rVV10 predicts that AuGa2 (space group Fm-3m) has an elastic stiffness coefficient c33 of 70.9 GPa, an elastic stiffness coefficient c44 of 17.7 GPa and an elastic stiffness coefficient c66 of 17.7 GPa.
PBE+D3 gives YCsTe3O8 (space group R-3, #148) an enthalpy of formation of -1.7 eV atom⁻¹.
PBE+D3 predicts that Na2MoO4 (space group Fd-3m) has an a-axis length of 9.094 Å. In experiments on it, a = 9.108 Å (spinel, 298 K).
BEEF-vdW predicts that trigonal ZrLi2F6 has an atomic volume of 12 Å³/atom. As measured, ZrLi2F6 (P-31m) has a volume of 11.12 Å³/atom (diffraction).
PET-OMATPES (a learned potential that was trained on r²SCAN), at its own relaxed structure and not DFT's predicts that XA-type CoFe2Si has an enthalpy of formation of -0.3 eV atom⁻¹.
HSE06 predicts that Li2MoO6Te (space group P21/c, #14) has an atomic volume of 12 Å³/atom. When it is measured, the volume is 12.17 Å³/atom (293 K, diffraction).
PET-MAD, Reuss's bound at 300 K, on a structure that the potential relaxed and DFT didn't predicts that AlYO3 perovskite has a bulk modulus B0 of 191 GPa. When it is measured, the bulk modulus is 192 GPa (isothermal equation of state from diffraction to 8.8 GPa).
revPBE+D3 gives distorted-rutile NbO2 (space group I41/a, #88) a longitudinal sound speed of 7.46 km/s, a shear wave velocity of 3.70 km/s and a Debye temperature of 540 K. When it is measured, the longitudinal speed of sound is 7.877 km/s (tetragonal, 298 K, Hill average from single-crystal constants, ultrasonic pulse), the transverse speed of sound is 4.041 km/s (tetragonal, 296 K, Hill average from single-crystal constants, ultrasonic pulse) and the Debye temperature is 597 K (from elastic constants, from low-temperature ultrasonic elastic constants).